{"formula": "Cu₂GeS₃ (copper germanium sulfide)", "sg": "Imm2, No. 44", "case": "-1.5% axial strain in the [010] direction", "xc": "MACE-MPA-0 (machine-learned potential)", "remark": "without LO-TO splitting", "highest Γ-point phonon frequency [1/cm]": 360}
{"formula": "cesium silver bismuth chloride double perovskite", "expt.": "highest zone-centre phonon = 282 cm⁻¹ (powder, Raman)", "xc": "WC", "remark": "without LO-TO splitting", "highest Γ-point phonon frequency [1/cm]": 273}
{"formula": "Pt₂NiCuAl₂", "sg": "R3m, No. 160", "xc": "hybrid DFT (HSE06)", "remark": "without LO-TO splitting", "highest Γ-point phonon frequency [1/cm]": 330}
{"formula": "HgBe₄Se₂Te₃", "sg": "R3m, No. 160", "xc": "DFT (r2SCAN)", "remark": "without LO-TO splitting", "highest Γ-point phonon frequency [1/cm]": 523}
{"formula": "NaAgMgSnS₄", "sg": "I4̄, No. 82", "xc": "MACE-MPA-0 (machine-learned potential)", "remark": "without LO-TO splitting", "highest Γ-point phonon frequency [1/cm]": 308}
{"formula": "CdHg₂SeTe₂", "sg": "I4̄m2, No. 119", "xc": "PET-OMAD-S (machine-learned potential)", "remark": "without LO-TO splitting", "highest Γ-point phonon frequency [1/cm]": 156}
{"formula": "CdVPd2", "sg": "P4/mmm", "xc": "DFT-PBEsol", "remark": "without LO-TO splitting", "highest Γ-point phonon frequency [1/cm]": 276}
{"formula": "VAu₃", "sg": "P4/nmm, No. 129", "xc": "DFT (r2SCAN)", "remark": "without LO-TO splitting", "highest Γ-point phonon frequency [1/cm]": 269}